Computed values

| formula | symmetry | case | method | remark | result | experimental value |
|---|---|---|---|---|---|---|
| Nb3AlC | Cmcm, no. 63 | neutral vacant carbon site, 30-atom cell, μi = μi(pure element) | r2SCAN | - | defect formation enthalpy ΔHf 2.58 eV | - |
| Rb2K4SbBi | Amm2, no. 38 | - | HSE06 | - | volume per atom 47.0 Å³/atom | - |
| MgIr2Sn2 | P2/c, no. 13 | aluminum-on-tin substitution (4-fold site), 1-in-12 replacement | r2SCAN | - | substitutional energy -0.74 eV | - |
| Sn5Se6 | C2/m, no. 12 | (010) surface plane, 6.1 Å thick film | HSE06 | - | work function 4.59 eV | - |
| In4Ga3P3As4 | Cm, no. 8 | neutral antisite phosphorus on the gallium sublattice (site 1 of 3), 42-atom cell, μi = μi(pure element) | HSE06 | doubtful: it includes the strain energy of another functional's geometry | defect formation enthalpy ΔHf 2.73 eV | - |
| InGa5Al2N8 | C222, no. 21 | oxygen-on-nitrogen substitution (next to 1 Al, 2 Ga and 1 In), 1-in-16 replacement | r2SCAN | - | substitutional energy -0.96 eV | - |
| SrY2O4 | Cmcm | Na substituting for Sr, 25% Na | r²SCAN+D3(BJ) | - | calculated largest Eg near the Fermi energy 3.688 eV; calculated occupied-unoccupied gap 0.000 eV | undoped SrY2O4 (Pnma): band gap 6.1 eV (vacuum-ultraviolet reflectance) |
| HfZrSi2O8 | I-4 | - | PBEsol | - | density 6.481 g/cm³; mean nearest-neighbor separation 1.739 Å; unit-cell parameter a 4.726 Å; c lattice constant 10.41 Å; average distance from Si to its 4 nearest neighbors 1.660 Å | - |
| CsInBr3 | R-3 | - | r2SCAN | - | volume per atom 38.2 Å³/atom | - |
| Co3Si | P63/mmc, no. 194 | iridium-on-silicon substitution, 1-in-6 replacement | PBEsol | - | substitutional energy 1.68 eV | - |
| GeSi5C5Sn | P3, no. 143 | boron-on-carbon substitution (site 2 of 3), 1-in-30 replacement | r²SCAN+D3(BJ)-ATM | doubtful: the moment doesn't fit the electron count, so bands are partly filled on this k-mesh | calculated largest Eg near the Fermi energy 1.626 eV; calculated occupied-unoccupied gap 0.000 eV | - |
| Fr3FeF6 | Fm-3m, no. 225 | (110) surface plane, 10.1 Å thick film | r²SCAN+rVV10 | - | ionization potential (IP) 5.51 eV | - |